Simulation summary

crystal; symmetry; theory; result; lab value
Cd2PI; No. 122; HSE06 hybrid DFT; computed smallest direct gap 1.99 eV; -
ZnMnTe2; P-4m2; HSE06 hybrid DFT; "computed smallest direct gap 2.60 eV; computed Eg^SOC 2.40 eV"; ZnMnTe2 (alloy, F-43m): optical gap 2.0 eV (UV-vis-NIR absorption edge)